DFT results

We ran PBEsol on Li1 Sc1 Se4 Zn2 (space group I4̄2m, tetragonal) (at 1.5 GPa) (remark: without LO-TO splitting) and found that its highest zone-center phonon is 383 cm⁻¹. We ran WC on CdMg3S3Se (space group R3m) and found that its theoretical band gap is 2.04 eV. When wurtzite AlN (+1% uniaxial strain along [0001]) is calculated with MEAM (force field), the volume is 10.5 Å³ per atom. Measurements on unstrained AlN (P63mc) find a volume of 10.43 Å³/atom (diffraction). When Mg1 Pd1 Sc1 Sn1 (space group F4̄3m, cubic) is calculated with SOGGA11, the formation energy is -0.68 eV per atom. When Ag1 Ni1 P1 (space group P6̄m2, hexagonal) is calculated with SevenNet-0 (machine-learned potential) (remark: doubtful: it relaxed to a cell whose proportions differ from the given one's by over 8%), the formation energy is -0.12 eV per atom. We ran PET-OMAD-S (machine-learned potential) on zinc-blende SiGe (+3.6% uniaxial strain along [001], other dimensions held) (remark: without LO-TO splitting) and found that its highest zone-center phonon is 390 cm⁻¹. Experimentally, Si0.5Ge0.5 (diamond-type random alloy, Fd-3m) has a highest zone-centre phonon of 490 cm⁻¹ (film, 300 K, Raman scattering). When In1 La1 Si1 (space group P6₃/mmc, hexagonal) is calculated with MVS, the density of states within about 0.2 eV of the Fermi level is 0.205 states/eV per atom. When Al1 Cu4 Sc1 (space group F4̄3m, cubic) is calculated with SCAN+rVV10, the formation energy is -0.36 eV per atom. We ran HSE06 on Ge2 Ta2 Ti1 Zr1 (space group I4mm, tetragonal) and found that its theoretical band gap is 0.00 eV. When As1 Se3 Tl3 (space group R3m, rhombohedral) is calculated with r2SCAN, the formation energy is -0.38 eV per atom. We ran MACE-MPA-0 (machine-learned potential) on Ba2 Bi1 O6 Os1 (space group R3̄, rhombohedral) (remark: not the ground state) and found that its lowest optical phonon at the zone centre (negative if imaginary) is 47.14 cm⁻¹. When Ga2AlB3N2Sb4 (space group Cm) is calculated with PBEsol, the volume is 17.5 Å³ per atom. When Mo1 Ta1 W1 Zr1 (space group P4mm, tetragonal) is calculated with PBEsol, the volume is 17.2 Å³ per atom. When Ba2 Pb1 Sr1 Te4 (space group P2/m, monoclinic) is calculated with r2SCAN, the static dielectric constant is 21.4. We ran r2SCAN on double perovskite Ca₃WO₆ (+0.75% shear strain between [100] and [010]) and found that its energy relative to the unstrained cell is 0.164 meV/atom and its shear stress is 0.547 GPa. When Hf1 Te4 Ti1 (space group Imm2, orthorhombic) is calculated with PBEsol, the bulk modulus is 38 GPa. We ran PET-OMat-S (machine-learned potential) on Co4 Sn1 Y1 (space group Cmmm, orthorhombic) and found that its volume is 15.5 Å³ per atom. When Cd1 Sr4 (space group Pm3̄m, cubic) is calculated with r2SCAN, the density is 2.863 g/cm³, the mean distance to the nearest neighbour is 3.493 Å, the lattice constant a is 6.451 Å and the mean distance from the Cd site to its 6 nearest neighbours is 3.226 Å. When Ni1 Pt1 Sn2 (space group P3̄m1, trigonal) (on the lattice of NiPtBi2) is calculated with HSEsol (remark: without LO-TO splitting), the highest zone-center phonon is 205 cm⁻¹. When Y2CuAgSn (space group Amm2) (at 4 GPa) is calculated with HSE06, the theoretical band gap is 0.00 eV. When Au1 Ta1 (space group Cmme, orthorhombic) (at 10 GPa) is calculated with MACE-MPA-0 (machine-learned potential) (remark: doubtful: it relaxed to a cell whose proportions differ from the given one's by over 8%), the volume is 16.9 Å³ per atom. When NbNiPt (space group C2/c) (+4.5% biaxial strain in the (001) plane) is calculated with AM05, the density of states within about 0.2 eV of the Fermi level is 0.734 states/eV per atom. When As1 Br6 K2 Tl1 (space group R3, rhombohedral) is calculated with PBEsol, the static dielectric constant is 19.9. When Nb3WO8 (space group Pm-3m) (+0.8% uniaxial strain along [111]) is calculated with r2SCAN+SOC, the theoretical band gap is 0.00 eV.